Simulation summary

formula; symmetry; case; method; remark; result; expt.
NbS2; -; sheet; PBE+D3(BJ); -; vacuum work function 6.06 eV; -
Sn3S2Se; P-3m1; -; DFT (PBE); -; "a 4.186 Å; cell length c 10.25 Å; calculated density 5.330 g/cm3; mean nearest-neighbor separation 2.947 Å; mean nearest-neighbour (NN) distance of tin for a coordination number of 6 2.960 Å"; -
trigonal TaNbCN; P3; superlattice with a 2 + 2 repeat; r2SCAN+rVV10; -; calculated electronic band gap 0.00 eV; -
ordered GaSe₀.₅S₀.₅; -; atomically thin sheet, parallel bilayer, S-on-Ga stacking; MACE-MPA-0+D3(BJ) (machine-learned potential); -; bilayer binding energy 0.284 J m-2; -
trigonal ordered Sn₀.₅Ge₀.₅S₀.₇₅SeTe₀.₂₅; P3m1; superlattice with a 2 + 2 repeat; r2SCAN meta-GGA; -; D(E) averaged from about 0.4 eV below to about 0.4 eV above EF 0.183 states/eV per atom; -
tetragonal NaAgCl₂; P4/mmm; superlattice with a 1 + 1 repeat; BLYP; -; "G_VRH 10.30 GPa; VRH Young's modulus 27.63 GPa; ν_VRH 0.341; longitudinal sound velocity vl (polycrystalline) 3.480 km/s; transverse wave speed cT in a polycrystalline solid 1.708 km/s; Debye temperature ΘD from the average sound velocity 198.8 K"; -
orthorhombic Sr₂Ca₂As₂O; Cmm2; superlattice with a 2 + 2 repeat; HSE06@PBE; -; calculated electronic band gap 2.06 eV; -
tungsten telluride; -; atomically thin sheet, untwisted bilayer, Te facing a hollow of the other layer; DFT (PBEsol); doubtful; conduction band minimum below the vacuum level 3.67 eV; -
orthorhombic Ta₃AsP₂; Imm2; -; SevenNet-0 (machine-learned potential); -; Debye temperature ΘD from the average sound velocity 305.0 K; -
InGaSSe; -; sheet, two layers, parallel, Se over In; r2SCAN+D3(BJ); -; bilayer binding energy 0.254 J m-2; -
trigonal BAlAs₂; P3m1; -; DFT-LDA; -; average volume per atom 17.6 Å³ per atom; -
trigonal IrNi₂Cu₃; P3m1; -; AM05; -; net spin moment 0.21 Bohr magnetons per atom; -
orthorhombic MnPtTe₂; Pmma; -; DFT (PBEsol); -; "a 5.515 Å; b-axis length 4.130 Å; cell length c 7.238 Å; calculated density 10.18 g/cm3; mean nearest-neighbor separation 2.735 Å; mean nearest-neighbour (NN) distance of tellurium for a coordination number of 6 2.767 Å"; -
hexagonal ZrWN₂; P-6m2; -; r2SCAN meta-GGA; -; D(E) averaged from about 0.4 eV below to about 0.4 eV above EF 0.376 states/eV per atom; -
Ba2F2IBr; P4mm; 1 + 1 superlattice; DFT (PBE); -; effective mass of electrons 0.58 m_e; -
face-centered cubic palladium; -; -; PET-OMat-S (machine-learned potential); -; average volume per atom 15.3 Å³ per atom; volume 14.71 Å³/atom (diffraction)